Calculations on La4As2SbBi [P2/m] with r2SCAN+D3(BJ) yield a density of states within about 0.4 eV of the Fermi level of 0.130 states/eV per atom.
With r²SCAN, we obtain for Y substituting for In in Ti3InN [Pm-3m] (1 in 8) a lattice constant a of 4.200 Å, a mean distance from the doped site to its 12 nearest neighbours of 3.015 Å and a change in volume per atom of 1.362 %.
Calculations on a (110)-oriented surface of AgPdSr2 [Fm-3m] (d_slab = 10.6 Å) with r²SCAN yield a density of states within about 0.2 eV of the Fermi level of 0.499 states/eV per atom.
With GGA-PBEsol, we obtain for the neutral point defect V_N (site 4 of 6) in CdK2N12 [C2/m] (45-atom simulation cell) a mean outward shift of the defect site's first shell of neighbours of -0.180 Å and a largest shift of a host atom of 0.381 Å.
Calculations on the neutral point defect V_In in indium(III) nitride (InN) [I4/mmm] (-2.4% biaxial strain in the (001) plane, 32-atom supercell) with GGA-PBEsol yield a density of states within about 0.4 eV of the Fermi level of 0.419 states/eV per atom.
Calculations on a (100)-cut slab of Zn5Ag4 (t_film ≈ 8 Å, surface ∥ parent {110}_cubic, outermost Ag → Au) with HSE yield a calculated band gap of 0.0 eV.
With HSE12s, we obtain for the point defect Re_Al (site 2 of 3) in Al5W [P6322] (with 10% rhenium) a density of states within about 0.4 eV of the Fermi level of 0.270 states/eV per atom.
Calculations on a (001)-oriented surface of CuAu2 [I4/mmm] (d_slab = 11.4 Å) with HSE (remark: doubtful: the k-mesh, or the interpolation on it, may be too coarse) yield a work function of 4.9 eV.
With r2SCAN+D3(BJ), we obtain for the neutral point defect V_S (site 6 of 7) in W3NbS7Se [Cm] (24-atom simulation cell) a mean outward shift of the defect site's first shell of neighbours of -0.076 Å and a largest shift of a host atom of 0.097 Å.
With MS-B86bl, we obtain for ordered Mg1.5Zn0.5In [P4/mmm] a density of states within about 0.4 eV of the Fermi level of 0.381 states/eV per atom.
With r²SCAN, we obtain for a (11-20)-cut slab of GaTi2N (roughly 9 angstroms thick, using the ordered phase's crystallographic axes, outermost titanium atoms replaced by hafnium) a magnetic moment of 0.1 μB per atom.
Calculations on B27 iron monoboride with BLYP yield a density of states within about 0.2 eV of the Fermi level of 0.807 states/eV per atom, a spin polarisation near the Fermi level of -76.90 % and a largest spin moment on one atom of 1.174 μB. When it is measured, the ordered moment is 1.1 μB (for Fe, 4 K, magnetisation).
With EAM (force field), we obtain for a (100)-oriented surface of AlCu3Pt4 [C2/m] (d_slab = 7.9 Å) a surface energy of 2.3 J/m².
Calculations on RhMnBaP2 [I-4m2] with GGA-PBEsol yield a formation energy of -1.0 eV per atom.
Calculations on the point defect Al_Co in Co2La5Te [Fmmm] (1 of 8 replaced) with r²SCAN yield a density of states within about 0.4 eV of the Fermi level of 0.948 states/eV per atom.
Calculations on GaZr2 [P63/mmc] with r2SCAN+D3(BJ) yield a formation energy of -0.5 eV per atom. When GaZr2 (I4/mcm) is measured, the formation enthalpy is -160 kJ/mol (give or take 0.022, by direct synthesis calorimetry).